Computed values

## orthorhombic TiSi3C4 (Pmm2), +0.5% biaxial strain in the (001) plane
r2SCAN+D3(BJ)-ATM results
ε(0): 14

## Ca3Ga3Ge2SbO14 (P321)
MACE-MPA-0 (machine-learned potential) results
modulus of rigidity (Hill average): 30.90 GPa
E_VRH: 83.54 GPa
second-order elastic constant C11: 128.2 GPa
second-order elastic constant C12: 72.01 GPa
second-order elastic constant C13: 64.72 GPa
second-order elastic constant C33: 196.8 GPa

## tetragonal Y3Co2Ga (P4/mmm), -1.5% biaxial strain in the (001) plane
r²SCAN results
lattice parameter a: 3.399 angstrom
c: 10.61 angstrom
volumetric mass density: 6.157 g cm⁻³
mean NN distance: 2.942 angstrom
shortest Y–neighbor distance in the first coordination shell: 2.899 angstrom
longest Y–neighbour distance in the first coordination sphere: 3.399 angstrom

## tetragonal SrMg2Sn2 (I4/mmm)
PBEsol results
second-order elastic constant C33: 74.46 GPa
second-order elastic constant C44: 10.62 GPa
ν_VRH: 0.332
polycrystalline longitudinal sound velocity: 3.722 km s⁻¹
vt (polycrystal): 1.865 km s⁻¹
elastic Debye temperature θD: 206.2 K

## tetragonal Ir5Co (P4/mmm)
PBEsol results
second-order elastic constant C33: 553.9 GPa
second-order elastic constant C44: 267.5 GPa
maximum zone-centre phonon frequency ω_max of the modelled cell: 258.8 cm-1
maximum site-projected spin moment: 1.202 μB
ν_VRH: 0.237
polycrystalline longitudinal sound velocity: 5.598 km s⁻¹

## triclinic AgSiF6 (P-1)
PBEsol results
electronic DOS in a window of about ±0.2 eV centered on the Fermi energy: 0.671 states/eV per atom

## rhombohedral SrCa3Ag6Ga2 (R3m)
r²SCAN results
V/N: 22 Å^3/atom

## Al4NAs3 (Amm2), +3% biaxial strain in the (010) plane, other dimensions held
GFN1-xTB (tight binding) results
remark: doubtful: it relaxed to a cell whose proportions differ from the given one's by over 8%; without LO-TO splitting
highest-frequency Γ mode without LO–TO splitting: 433 cm-1

## orthorhombic KNa2CaH5 (Immm)
HSE06 results
computed min. direct gap: 4.245 eV

## cubic TiCu7 (Fm-3m), on the lattice of TiIr7
HSE06 results
remark: doubtful
magnetic moment: 0.3 μ_B/atom

## rhombohedral Ca2Zn3STe4 (R3m)
MACE-MPA-0 (machine-learned potential) results
lowest optical phonon frequency at Γ (imaginary shown as negative): 21.85 cm-1

## tetragonal Sr4BaZn (P4/mmm)
HSE06 results
V/N: 49 Å^3/atom

## trigonal RbLiGeF6 (P312)
r²SCAN results
me*: 0.66 m_e

## trigonal Hf2ZrS3Se3 (P3m1)
rVV10 results
remark: doubtful: the gap is so narrow that the bands may be inverted
orientationally averaged effective hole mass (harmonic average): 0.266 m_e

## trigonal Na2BaO2 (P-3m1)
BEEF-vdW results
modulus of rigidity (Hill average): 31.80 GPa
E_VRH: 79.89 GPa
second-order elastic constant C11: 95.10 GPa
second-order elastic constant C12: 32.06 GPa
second-order elastic constant C13: 36.51 GPa

## LuSc3In4 (I4/mmm)
r2SCAN+SOC results
electronic DOS in a window of about ±0.4 eV centered on the Fermi energy: 0.761 states/eV per atom
formation energy referenced to the P4/mmm phases of ScIn and LuIn: 5.500 meV atom⁻¹

## tetragonal Co2TiSi2 (I4/mmm)
MS2 results
electronic DOS in a window of about ±0.2 eV centered on the Fermi energy: 0.475 states/eV per atom

## orthorhombic ZrTiGe2O8 (Immm)
MACE-MPA-0 (machine-learned potential) results
formation energy from the elements: -2.5 eV atom⁻¹

## trigonal MgO (P3m1), on the lattice of ZnO
HSE06 results
computed min. direct gap: 5.245 eV
experiment: unstrained MgO (rock salt, Fm-3m): band gap 7.83 eV

## monoclinic Sc6Sn2SiTe3 (C2/m), at 2 GPa
r²SCAN results
V/N: 24 Å^3/atom

## MgCaZn3Te5 (Imm2)
DD-r2SCANH results
computed band gap: 2.7 eV

## LaYPd2Ga2 (P-3m1), on the lattice of LaScPd2Ga2
r2SCAN+rVV10 results
electronic DOS in a window of about ±0.2 eV centered on the Fermi energy: 0.636 states/eV per atom

## wurtzite-derived Mg2PN3, -1% uniaxial strain along [001]
r2SCAN+D3(BJ) results
lowest optical phonon frequency at Γ (imaginary shown as negative): 247.0 cm-1
average high-frequency dielectric constant: 3.955
polarization-averaged long-wavelength refractive index: 1.989

## rhombohedral GaAl2BSb4 (R3m)
PET-OMat-S (machine-learned potential) results
formation energy from the elements: 0.1 eV atom⁻¹

## monoclinic Na6Ga2As3P (Cm)
r²SCAN results
computed band gap: 1.3 eV

## tetragonal RbNaH2Cl4 (I422)
mTASK results
remark: doubtful
orientationally averaged effective hole mass (harmonic average): 1.757 m_e

## tetragonal MgBeGe2Sb4 (I-4)
HSE06 results
remark: doubtful: it includes the strain energy of another functional's geometry
formation energy from the elements: 0.0 eV atom⁻¹

## WCo4Al3 (I4/mmm)
r²SCAN results
lowest optical phonon frequency at Γ (imaginary shown as negative): 178.0 cm-1

## tetragonal BaSc2Y (P4/mmm)
PBEsol results
computed band gap: 0.0 eV

## orthorhombic InAlGa2P4 (Pmm2)
r²SCAN results
volumetric mass density: 3.892 g cm⁻³
mean NN distance: 2.386 angstrom
lattice parameter a: 3.932 angstrom
unit cell dimension b: 7.875 angstrom
c: 5.582 angstrom
average distance from Ga to its 4 nearest neighbors: 2.380 angstrom

## trigonal In2Ga2NAs3 (P3m1)
PBEsol results
V/N: 22 Å^3/atom

## tetragonal NiAg4Al5 (P4/mmm)
PBEsol results
lowest optical phonon frequency at Γ (imaginary shown as negative): 28.34 cm-1